Simulation summary

At the HSEsol level, a (010) film of PbTe (about 8 Å thick) shows an ionization potential of 5.05 eV. At the PBE level, the rhombohedral TaTiCN(11-20) surface (space group R3m) (thickness t = 7.7 Å) shows a WF of 3.62 eV. At the PBEsol level, the (11-20) surface of NaYS2 (space group R-3m) (7.9 Å film) shows a specific surface energy of 0.87 J/m². According to PBE, the orthorhombic TiLaSi2(1 1 0) surface (space group Pmn21) (thickness t = 10.1 Å) has a WF of 2.94 eV. According to LDA, a (001)-oriented slab of YN (yttrium(III) nitride) (thickness: approx. 12 Å) has an electron affinity of 3.43 eV. According to AM05, cubic AgCu3Br4 (space group P-43m) has a vL (polycrystal) of 3.046 km/s, a transverse sound velocity vt of the polycrystalline aggregate of 0.959 km/s and a Debye temperature from elastic constants of 112.1 K. At the PBE level, monoclinic GaAlIn6N8 (space group Pm) shows a density of 6.322 g/cc, an average nearest-neighbor distance ⟨dNN⟩ of 2.072 Å, a length of lattice vector a of 6.962 Å, a b-axis lattice constant of 3.458 Å, a c of 10.39 Å and a cell angle beta (conventional cell) of 109.5 degrees. According to r2SCAN, cubic Au3W5 (space group Im-3m) (remark: doubtful: the cell is unstable against strain in DFT) has an elastic stiffness c11 of 186.6 GPa, an elastic stiffness c12 of 311.1 GPa and an elastic stiffness c44 of 171.8 GPa. According to PET-MAD-S 1.6 (machine-learned potential), Bi substituting for Sn in TaSn2Se6 (space group P-3m1) (1 in 8) (remark: doubtful: it includes the strain energy of another functional's geometry) has a substitutional energy of 0.99 eV. At the PBEsol+D3 level, a neutral Te-site vacancy (VTe) (next to 3 Al) in a sheet of Al3Ga2InTe6 (simulation box of 36 atoms) (remark: doubtful) shows an ionization potential of 5.06 eV. At the PBE level, a Zr substitutional on Hf (ZrHf) in o-hafnium dioxide (space group Pca21) (Zr doping level: 12.5%) shows a length of lattice vector a of 5.274 Å, a b-axis lattice constant of 5.055 Å, a c of 5.085 Å, an average distance from the dopant site to its 7 nearest neighbors of 2.174 Å and an atomic volume change ΔΩ/Ω0 of 0.402 %. According to EAM (force field), L12 Ti3Au has a volume of 18.1 Å³/atom. In the lab, it shows a volume of 17.83 Å³/atom (diffraction). According to PBE, the trigonal RuWAl(11-20) surface (space group P3m1) (thickness t = 4.2 Å) has an average nearest-neighbor distance ⟨dNN⟩ of 2.548 Å, a slab thickness between the outermost nuclei of 2.781 Å and a smallest interatomic separation of 2.438 Å. At the HSE06@PBE level, the hexagonal ordered Si0.5Sn0.5(10-10) surface (space group P63mc) (hydrogen-terminated film, 7.3 Å thick) shows an electron affinity of 3.36 eV. According to HSE06@PBE, the (0 0 1) face of galena (lead sulphide) (thickness t = 9.0 Å) has an electron affinity of 3.40 eV. Measurements on PbS (Fm-3m) find an electron affinity of 4.6 eV (300 K). According to EAM (force field), the bcc elemental iron(1 1 1) surface (thickness t = 7.2 Å) has a specific surface energy of 2.65 J/m². Experimentally, Fe (δ, Im-3m) has a mean surface energy of 2.22 J/m² (high temperature, near melting point).